1. BaGa4Se7 (Pc): r2SCAN0 volume 26.7 Å³/atom [experiment: volume = 26.01 Å³/atom (93 K, diffraction)]
2. BaSm2CuO5 (Pnma): B3LYP (remark: in its own antiferromagnetic order; 4f moments left out) magnetic moment 0.00 μB/atom
3. chalcopyrite P2SiZn: B3LYP isotropic shear modulus 58.3 GPa, isotropic Young's modulus 142 GPa, isotropic Poisson's ratio 0.215, elastic constant C11 139 GPa, elastic constant C12 51.3 GPa, elastic constant C13 57.2 GPa
4. α′-NaO5V2, on the r2SCAN+D4 structure: PBEsol+U (remark: on the structure from r²SCAN+D4, of the electrons alone, at long wavelengths) refractive index 2.91, birefringence 2.15
5. zinc blende TeZn: PET-OMat, harmonic, on a structure that the potential relaxed and DFT didn't (remark: without LO-TO splitting) highest zone-center phonon 167 cm-1 [experiment: highest zone-centre phonon = 176.8 cm⁻¹ (inelastic neutron scattering at room temperature)]
6. natalyite (NaO6Si2V): optB86b-vdW formation energy -2.67 eV/atom
7. filled skutterudite P12PrRu4: PBEsol, Reuss's bound at 300 K, on the crystal relaxed again in that bulk modulus 174 GPa [experiment: bulk modulus = 207 GPa (give or take 12, at room temperature, by x-ray diffraction under pressure, on a powder)]
8. RbBi2 (Fd-3m): vdW-DF2 longitudinal speed of sound 2.25 km/s, transverse speed of sound 1.02 km/s, Debye temperature 98.9 K [experiment: Debye temperature = 127 K (single crystal, calorimetric, low-temperature specific heat)]
9. α-LiO4PZn: HSE06+D3 (remark: of the electrons alone, at long wavelengths) refractive index 1.58, birefringence 0.0110
10. CdI2-type GeI2: BEEF-vdW formation energy -0.35 eV/atom [experiment: formation enthalpy = -92 kJ/mol (298 K)]
11. antifluorite Be2C: PBE isotropic shear modulus 230 GPa, isotropic Young's modulus 501 GPa, isotropic Poisson's ratio 0.0870, elastic constant C11 572 GPa, elastic constant C12 17.1 GPa, elastic constant C13 17.1 GPa [experiment: Young's modulus = 350 GPa (cubic, 293 K), Poisson's ratio = 0.1]
12. MnWO4 (P2/c): LAK bulk modulus 137 GPa [experiment: bulk modulus = 131 GPa (single crystal, high-pressure single-crystal diffraction of Macavei and Schulz)]
13. spinel CdCr2Se4: optB86b-vdW longitudinal speed of sound 4.28 km/s, transverse speed of sound 2.06 km/s, Debye temperature 242 K [experiment: Debye temperature = 237 K (polycrystal, calorimetric, low-temperature heat capacity)]
14. SbSeI (Pnma): HSE06+D3 (remark: the highest polar mode's) TO phonon at Γ 224 cm⁻¹
15. delta-Er2S3 (P21/m): r2SCANh lattice constant a 10.068 Å, lattice constant b 3.973 Å, lattice constant c 17.470 Å, cell angle β 98.64 degrees
16. tetragonal Mo5Si3 (I4/mcm): vdW-DF3-opt2 volume 14.3 Å³/atom [experiment: volume = 14.17 Å³/atom (diffraction)]